| formula | space group | system | functional | remark | result | experiment |
|---|---|---|---|---|---|---|
| Pb2SnHfO6 | P4/mmm, tetragonal | - | BLYP | doubtful | directional harmonic mean hole mass ⟨1/mh*⟩⁻¹ 0.510 mₑ | - |
| dihafnium sulfide | P63/mmc, hexagonal | at 12 GPa | DFT (r2SCAN) | doubtful: the average over energy may be far from the value at the Fermi level itself, and can even change the other way | density of states within about 0.2 eV of the Fermi energy 0.361 states/eV per atom | - |
| Ni4AgCuSn2 | P4/mmm, tetragonal | +1% uniaxial strain along [100] | DFT (PBE) | - | density of states within about 0.2 eV of the Fermi energy 0.550 states/eV per atom | - |
| GeSi2 | Imm2 | -0.8% biaxial strain in the (001) plane | Tersoff (force field) | without LO-TO splitting | highest optical phonon frequency at Γ 520 cm^-1 | - |
| ordered Mg0.5Zn0.5O | P4/mmm, tetragonal | -3% biaxial strain in the (001) plane | DFT (PBEsol) | - | calculated lowest direct band-gap energy E_dir 3.023 eV | Mg0.5Zn0.5O (alloy, P63mc): band gap 4.5 eV (film) |
| Pd2BiSn | P-6m2, hexagonal | - | PET-OMAD-S (machine-learned potential) | - | Voigt–Reuss–Hill shear modulus 25.10 GPa; E_Hill 69.70 GPa; elastic stiffness constant C11 121.0 GPa; elastic stiffness constant C12 95.58 GPa; elastic stiffness constant C13 89.30 GPa; elastic stiffness constant C33 148.3 GPa | - |
| HfZr3C3N | R3m | +1.6% biaxial strain in the (0001) plane | PET-OMAD-S (machine-learned potential) | - | strain energy 8.470 meV/atom; mean in-plane stress σ∥ (positive = tensile) 6.809 GPa | - |
| TiSSe | - | nanosheet | DFT (r2SCAN) | - | lattice parameter a 3.487 Å; lattice constant b 6.046 Å; mean nearest-neighbour (NN) spacing 2.459 Å; z_max − z_min of the atomic positions 3.100 Å; min. Se–1NN distance 2.557 Å; longest Se bond length in the first coordination shell 2.570 Å | - |